DFT results

| Compound | Space group | Theory | Result | measured |
|---|---|---|---|---|
| Nd2TiO2N2 | Cmce | DFT (r2SCAN) | electronic permittivity 8.62; lowest optical vibration -43 cm⁻¹; highest vibration at Γ, with the longitudinal shift 853 cm⁻¹; largest principal refractive index 3.20; largest principal Born charge of Ti 9.34 e | - |
| LiInSb | F-43m | DFT (r2SCAN) | theoretical band gap 0.00 eV | - |
| Sr2N | R-3m | DFT (PBEsol) | net moment 0.00 μB per atom | - |
| Na2CdSe2 | I-42d | r2SCAN+rVV10 | energy above competing phases 32 meV/atom | - |
| InCl | Cmcm | DFT (r2SCAN) | electronic permittivity 5.87; lowest optical vibration at Γ 22 cm⁻¹; highest vibration at Γ, with the longitudinal shift 203 cm⁻¹; mean frequency of the polar vibrations 30 cm⁻¹ | - |
| K7Na3Cl10 | Cmmm | DFT (r2SCAN) | electronic permittivity 2.29; lowest optical vibration 21 cm⁻¹; highest vibration at Γ, with the longitudinal shift 231 cm⁻¹; frequency of Na in step with its own copies 95 cm⁻¹ | - |
| K2BC3N3 | Fdd2 | DFT (r2SCAN) | electronic permittivity 2.88 | - |
| KBaPS4 | Pnma | r2SCAN+rVV10 | volume 27.3 Å³ per atom | volume = 28.05 Å³/atom (diffraction) |
| NaCu2O3 | Pmmn | DFT (r2SCAN) | net moment 0.00 μB per atom | - |
| ZrZnAl2 | P4/mmm | DFT (r2SCAN) | phonon-limited resistivity at 300 K along the best direction in r2SCAN 5.84 μΩ cm; ratio of the highest to the lowest resistivity by direction in r2SCAN 1.18; phonon-limited resistivity at 77 K by Ziman's formula in r2SCAN 0.66 μΩ cm; rise of the phonon-limited resistivity with temperature at 300 K in r2SCAN 0.39 % per K; Drude lifetime of the electrons at 300 K in r2SCAN 23.7 fs; plasma energy in r2SCAN 5.63 eV | - |
| Li3NbS4 | P-43m | DFT (r2SCAN) | volume 21.7 Å³ per atom | - |
| cubic BAs | F-43m | hybrid DFT (HSE06) | net moment 0.00 μB per atom | - |
| Tl4HgI6 | P4/mnc | r2SCAN+rVV10 | density 7.32 g/cm³; energy above competing phases -19 meV/atom; cohesive energy 2.36 eV/atom | - |
| YRuP | P4/nmm | DFT (PBEsol) | volume 17.6 Å³ per atom | - |
| Pd5AlI2 | I4/mmm | rev-vdW-DF2 | density 8.32 g/cm³; energy above competing phases 1 meV/atom; states at Fermi level 0.38 per eV per atom | density = 8.405 g/cm³ (single crystal, X-ray density, X-ray diffraction) |
| TiOsIrGa | F-43m | DFT (r2SCAN) | net moment 0.00 μB per atom | - |